compound & space group & case & theory & result & lab value \\
\hline
Mg$_{9}$InSn$_{2}$ & P4/mmm & lead substitutional on indium, 1-in-4 replacement & DFT-PBEsol & DOS within ~0.4 eV of E$_{F}$ 0.392 states/eV per atom & - \\
TiSi$_{2}$NbC$_{4}$ & P3m1 & neutral carbon vacancy (next to 1 Si and 3 Ti), simulation box of 32 atoms & DFT-PBEsol & DOS within ~0.4 eV of E$_{F}$ 0.303 states/eV per atom & - \\
Pd$_{4}$Ag$_{3}$Cu & C2/m & nickel substitutional on palladium, 1-in-16 replacement & DFT-PBEsol & DOS within ~0.4 eV of E$_{F}$ 0.740 states/eV per atom & - \\
Mg2YPd & Cmcm & Au substituting for Pd, 1 in 6 & r2SCAN+SOC & DOS within ~0.4 eV of E$_{F}$ 0.529 states/eV per atom & - \\
Ba3LaAu4 & P4/mmm & - & r2SCAN+SOC & DOS within ~0.4 eV of E$_{F}$ 0.714 states/eV per atom & - \\
PrVO$_{3}$ & Pm$\bar{3}$m & - & MS-PBEl & DOS within ~0.4 eV of E$_{F}$ 0.845 states/eV per atom; degree of spin polarisation around E$_{F}$ 99.57 %; maximum atom-resolved spin moment 2.143 μ_B & PrVO3 (P21/c): ordered moment 1.62 μB (single crystal, for Pr, 10 K, single-crystal neutron diffraction) \\
ZrCu$_{5}$Al$_{7}$ & C2 & - & DFT-PBEsol & DOS within ~0.4 eV of E$_{F}$ 0.259 states/eV per atom & - \\
Mg$_{3}$PdAu$_{5}$Zn$_{3}$ & Imm2 & - & DFT-r2SCAN & DOS within ~0.4 eV of E$_{F}$ 0.253 states/eV per atom; frequency of the highest optical mode at Γ in the computed cell 267.7 cm^-1 & - \\
TaMoN & P4/nmm & Pt substituting for Mo, 1 in 8 & TASK & DOS within ~0.4 eV of E$_{F}$ 0.329 states/eV per atom & - \\
Zr$_{2}$MoRh & P4/mmm & neutral molybdenum vacancy, simulation box of 32 atoms & HISS & DOS within ~0.4 eV of E$_{F}$ 0.665 states/eV per atom & - \\
Ca$_{3}$NTe & Pm$\bar{3}$m & - & HSEsol & DOS within ~0.4 eV of E$_{F}$ 0.279 states/eV per atom & - \\
ScPd14Zn & P4/mmm & Au substituting for Pd (site 2 of 5), 7.14% Au & r2SCAN+SOC & DOS within ~0.4 eV of E$_{F}$ 0.919 states/eV per atom & - \\